Computed values

GeGaSbTe$_4$, two-dimensional crystal by GGA-PBE → lattice constant a 4.201 Å, mean distance to the nearest neighbour 2.917 Å, height between the outermost atoms 10.52 Å, shortest distance from Ga to its first shell of neighbours 2.769 Å, longest distance from Ga to its first shell of neighbours 3.113 Å
Na$_2$NiCoAs$_2$ (P$\bar{4}$m2, no. 115), -0.75% biaxial strain in the (110) plane by GGA-PBE → lattice constant a 3.955 Å, lattice constant c 6.859 Å, density 4.851 g/cm³, mean distance to the nearest neighbour 2.578 Å, shortest distance from Ni to its first shell of neighbours 2.380 Å, longest distance from Ni to its first shell of neighbours 2.380 Å
HfSi4CGe4 (R3m), at 5 GPa by r²SCAN → lattice constant a 3.488 Å, lattice constant c 51.89 Å, density 5.408 g/cm³, mean distance to the nearest neighbour 2.231 Å, shortest distance from Hf to its first shell of neighbours 2.671 Å, longest distance from Hf to its first shell of neighbours 2.806 Å
CuZn$_4$As$_3$ (P$\bar{6}$m2, no. 187) by GGA-PBEsol → lattice constant a 4.405 Å, lattice constant c 8.371 Å, density 6.490 g/cm³, mean distance to the nearest neighbour 2.587 Å
ordered Zr$_{0.4}$Ti$_{0.6}$N (C2/m, no. 12) by GGA-PBE → lattice constant a 10.34 Å, lattice constant b 3.115 Å, lattice constant c 7.630 Å, density 6.145 g/cm³, mean distance to the nearest neighbour 2.132 Å, β of the conventional cell 119.4 °
InGaPAs (R3m, no. 160), -0.5% biaxial strain in the (0001) plane by GGA-PBEsol → lattice constant a 4.049 Å, lattice constant c 20.18 Å, density 5.050 g/cm³, mean distance to the nearest neighbour 2.466 Å, shortest distance from In to its first shell of neighbours 2.542 Å, longest distance from In to its first shell of neighbours 2.559 Å
SnO (Pmn21), +1% uniaxial strain along [001] by PBE+D3(BJ) → lattice constant a 3.346 Å, density 5.999 g/cm³, mean distance to the nearest neighbour 2.152 Å, shortest distance from O to its first shell of neighbours 2.152 Å, longest distance from O to its first shell of neighbours 2.166 Å, mean transverse strain -0.210 %; vs experimental value: unstrained SnO (P4/nmm): density = 6.45 g/cm³ (given as specific gravity)
CdSn5Se6 (Cmm2) by DFT-LDA → lattice constant a 7.360 Å, lattice constant b 21.45 Å, lattice constant c 3.873 Å, density 6.407 g/cm³, mean distance to the nearest neighbour 2.808 Å
TiMoCSn (Pmm2) by GGA-PBEsol → lattice constant a 3.016 Å, lattice constant b 3.086 Å, lattice constant c 7.445 Å, density 6.577 g/cm³, mean distance to the nearest neighbour 2.200 Å
cassiterite (SnO$_2$), +2% biaxial strain in the (001) plane by GGA-PBEsol → lattice constant a 4.866 Å, lattice constant c 3.171 Å, density 6.666 g/cm³, mean distance to the nearest neighbour 2.071 Å, shortest distance from O to its first shell of neighbours 2.071 Å, longest distance from O to its first shell of neighbours 2.109 Å; vs experimental value: unstrained SnO2 (rutile type, P42/mnm): a = 4.72, c = 3.16 Å; unstrained SnO2 (tetragonal, P42/mnm): density = 6950 kg/m³ (293 K)
EuNi$_4$B (P6/mmm, no. 191) by PBE+U → lattice constant a 5.115 Å, lattice constant c 6.849 Å; vs experimental value: a = 4.989, c = 6.947 Å (298 K)
Cs$_2$Pb$_2$Cl$_3$Br$_3$ (P4mm, no. 99), at 2 GPa by GGA-PBEsol → lattice constant a 5.580 Å, lattice constant c 11.35 Å, density 4.825 g/cm³, mean distance to the nearest neighbour 2.976 Å, shortest distance from Cs to its first shell of neighbours 3.671 Å, longest distance from Cs to its first shell of neighbours 3.959 Å
Al8C3Si3 (Cm) by GGA-PBEsol → lattice constant a 19.16 Å, lattice constant b 3.479 Å, lattice constant c 6.250 Å, density 2.683 g/cm³, mean distance to the nearest neighbour 2.112 Å, β of the conventional cell 92.86 °
LaCuCoGe2 (I-4m2) by GGA-PBEsol → lattice constant a 4.141 Å, lattice constant c 10.02 Å, density 7.860 g/cm³, mean distance to the nearest neighbour 2.554 Å
W$_2$MoNbS$_8$ (P3m1, no. 156), at 4 GPa by rev-vdW-DF2 → lattice constant a 3.171 Å, lattice constant c 23.52 Å, density 6.591 g/cm³, mean distance to the nearest neighbour 2.416 Å, mean distance from the S site to its 3 nearest neighbours 2.416 Å
Pb$_2$TiSnO$_6$ (P4/mmm, no. 123), at 15 GPa by GGA-PBEsol → lattice constant a 3.913 Å, lattice constant c 7.784 Å, density 9.434 g/cm³, mean distance to the nearest neighbour 2.084 Å, shortest distance from Ti to its first shell of neighbours 1.878 Å, longest distance from Ti to its first shell of neighbours 1.956 Å
Ga$_3$ScO$_6$ (R3, no. 146), R3 order with 50% unlike pairs by GGA-PBEsol → lattice constant a 5.084 Å, lattice constant c 13.66 Å, density 5.702 g/cm³, mean distance to the nearest neighbour 1.946 Å
TiZr2Ta5Si4 (Cmm2) by r²SCAN → lattice constant a 5.104 Å, lattice constant b 8.953 Å, lattice constant c 8.758 Å, density 10.35 g/cm³, mean distance to the nearest neighbour 2.631 Å, shortest distance from Si to its first shell of neighbours 2.552 Å
PrNi2B2C (I4/mmm) by GGA-PBEsol → lattice constant a 3.591 Å, lattice constant c 10.07 Å, density 7.467 g/cm³, mean distance to the nearest neighbour 1.860 Å, shortest distance from B to its first shell of neighbours 1.496 Å, longest distance from B to its first shell of neighbours 1.496 Å; vs experimental value: a = 3.712 Å (298 K)
NaSb (P2$_1$/c, no. 14), +1.5% uniaxial strain along [100] by GGA-PBE → lattice constant a 6.899 Å, lattice constant b 6.388 Å, lattice constant c 12.56 Å, density 3.937 g/cm³, mean distance to the nearest neighbour 3.080 Å, shortest distance from Sb to its first shell of neighbours 2.894 Å; vs experimental value: NaSb (P21/c): a = 6.8, b = 6.34, c = 12.48 Å (experimental cell quoted from Crystal Structures 1, on the paper's own axes); unstrained NaSb (monoclinic, P21/c): density = 4.03 g/cm³ (calculated density)
Sc$_3$InAlN$_5$ (I4mm, no. 107) by GGA-PBEsol → lattice constant a 3.150 Å, lattice constant c 22.23 Å, density 5.220 g/cm³, mean distance to the nearest neighbour 2.130 Å, shortest distance from N to its first shell of neighbours 2.021 Å, longest distance from N to its first shell of neighbours 2.424 Å
Ga3NPAs (Cm), +1% biaxial strain in the (001) plane by GGA-PBEsol → lattice constant a 12.34 Å, lattice constant b 3.711 Å, lattice constant c 5.112 Å, density 5.149 g/cm³, mean distance to the nearest neighbour 2.121 Å, shortest distance from Ga to its first shell of neighbours 1.960 Å
TiNb$_2$CN$_2$ (P3m1, no. 156), -2.4% uniaxial strain along [11-20] by r²SCAN → lattice constant a 3.074 Å, lattice constant c 7.767 Å, density 7.255 g/cm³, mean distance to the nearest neighbour 2.164 Å, shortest distance from Nb to its first shell of neighbours 2.181 Å, longest distance from Nb to its first shell of neighbours 2.233 Å
GdBi$_2$O$_4$I (P4/mmm, no. 123), at 6 GPa by GGA-PBEsol → lattice constant a 3.867 Å, lattice constant c 9.046 Å, density 9.404 g/cm³, mean distance to the nearest neighbour 2.389 Å, shortest distance from Gd to its first shell of neighbours 2.372 Å, longest distance from Gd to its first shell of neighbours 2.372 Å; vs experimental value: GdBi2O4I (P4/mmm) at ambient pressure: a = 3.926, c = 9.578 Å (diffraction)
InAlO3 (R32), -0.8% biaxial strain in the (11-20) plane by GGA-PBEsol → lattice constant a 5.170 Å, lattice constant c 13.50 Å, density 6.007 g/cm³, mean distance to the nearest neighbour 1.962 Å, shortest distance from Al to its first shell of neighbours 1.909 Å, longest distance from Al to its first shell of neighbours 1.979 Å
HfZr$_2$Ti$_2$N$_5$ (R$\bar{3}$m, no. 166), -1.6% biaxial strain in the (0001) plane by GGA-PBEsol → lattice constant a 3.078 Å, lattice constant c 38.50 Å, density 8.304 g/cm³, mean distance to the nearest neighbour 2.172 Å, shortest distance from Hf to its first shell of neighbours 2.204 Å, longest distance from Hf to its first shell of neighbours 2.204 Å
TaWMo (Fmm2), -1.5% uniaxial strain along [100] by GGA-PBE → lattice constant a 3.163 Å, lattice constant b 4.611 Å, lattice constant c 13.60 Å, density 15.42 g/cm³, mean distance to the nearest neighbour 2.734 Å, shortest distance from Mo to its first shell of neighbours 2.709 Å
SrAl$_6$HfO$_{12}$ (C2, no. 5), -0.75% biaxial strain in the (001) plane by GGA-PBE → lattice constant a 10.29 Å, lattice constant b 9.064 Å, lattice constant c 5.908 Å, density 4.100 g/cm³, mean distance to the nearest neighbour 1.810 Å, shortest distance from O to its first shell of neighbours 1.703 Å
ordered NiGe$_{0.125}$Si$_{0.875}$ (Cm, no. 8) by GGA-PBEsol → lattice constant a 11.12 Å, lattice constant b 6.686 Å, lattice constant c 5.157 Å, density 6.398 g/cm³, mean distance to the nearest neighbour 2.272 Å, β of the conventional cell 90.05 °
Ga2Sb2SeSTe4 (#44) by GGA-PBEsol → lattice constant a 4.097 Å, lattice constant b 5.982 Å, lattice constant c 21.26 Å, density 6.401 g/cm³, mean distance to the nearest neighbour 2.855 Å
BiGaO$_3$ (P6$_3$/mmc, no. 194), at 3 GPa by GGA-PBEsol → lattice constant a 3.560 Å, lattice constant c 12.03 Å, density 8.219 g/cm³, mean distance to the nearest neighbour 2.006 Å
KBiHf$_2$Se$_6$ (P4/mmm, no. 123) by GGA-PBE → lattice constant a 5.279 Å, lattice constant c 10.19 Å, density 6.310 g/cm³, mean distance to the nearest neighbour 2.788 Å